First-principles data

Compound	Space group	Case	Method	Formation energy [eV per atom]	experimental value
Sr₈Mn₈O₂₁	P2/m	-	r²SCAN+U	-2.6	-
Pd₃Te₂	R32	-	DFT-r2SCAN	-0.4	-
Ni₄OsIr₃	P-4m2	-	DFT-r2SCAN	0.0	-
Ba2FeCrO8	P21/m	-	DFT-r2SCAN	-2.2	-
CsLiWO₄	F-43m	-	DFT-r2SCAN	-2.4	-
MgSb₂O₆	P4₂/mnm	-	r²SCAN+rVV10	-2.0	formation enthalpy = -1.996 eV per atom (at 298 K, from the Gibbs energy and entropy)
Ag4TiTe4	P-43m	-	r²SCAN+rVV10	-0.3	-
β-ZrSi	Cmcm	-	DFT-r2SCAN	-1.0	ZrSi (orthorhombic): formation enthalpy = -35.4 kcal/mol
Sr₂Pt₂In	C2/c	-	DFT-r2SCAN	-0.9	-
CsCaAl₅Ge₃	P4mm	-	DFT-PBE	-0.2	-
LiMgPd	Cmmm	no spin	DFT-r2SCAN	-0.5	-
BaCaO₂	R-3m	-	DFT-r2SCAN	-2.9	-
PbTi2SnO6	C2/m	-	r²SCAN+rVV10	-2.6	-
Be2AsI	P-3m1	-	HSE06+D3	-0.2	-
BaMnSbO₆	P312	-	r²SCAN+U	-2.0	-
Rb₂KYF₆	P2₁/c	-	DFT-r2SCAN	-3.6	-
Li₂CeN₂	P-3m1	-	r²SCAN+rVV10	-1.2	-
La3Al	Pm-3m	-	DFT-PBE	-0.2	-
BaSr2Pt3	Cmcm	-	r²SCAN+rVV10	-0.8	-
BaNi₂Al₉	P6/mmm	-	DFT-r2SCAN	-0.4	-
GaNbO4	C2/m	-	r²SCAN+D4	-2.6	-
CaP₃O₈F	P2₁	-	DFT-r2SCAN	-2.6	-
cubic Laves phase ThMg₂	-	-	DFT-r2SCAN	0.0	ThMg2 (phase not stated): formation enthalpy = -7.5 kcal/mol (298 K)
YCuTe2	P3m1	-	DFT-r2SCAN	-1.1	-
cubic Laves phase LaOs₂	-	-	DFT-PBE	0.0	-
Na₂HfO₃	C2/m	-	DFT-HSE06	-2.7	-
Ir₆Sn₅B₂	P-62m	-	DFT (LDA)	-0.3	-
RbPaO3	Pm-3m	-	r²SCAN+rVV10	-3.4	-
LaN	R3m	-	BEEF-vdW	-1.3	LaN (Fm-3m): formation enthalpy = -301.5 kJ/mol (298 K)
SrAg₂Si₂	I4/mmm	-	DFT-PBE	-0.3	-
Ca₃InP₃	Pnma	-	DFT-r2SCAN	-1.2	-
ScNi4Sn	F-43m	-	DFT-r2SCAN	-0.4	-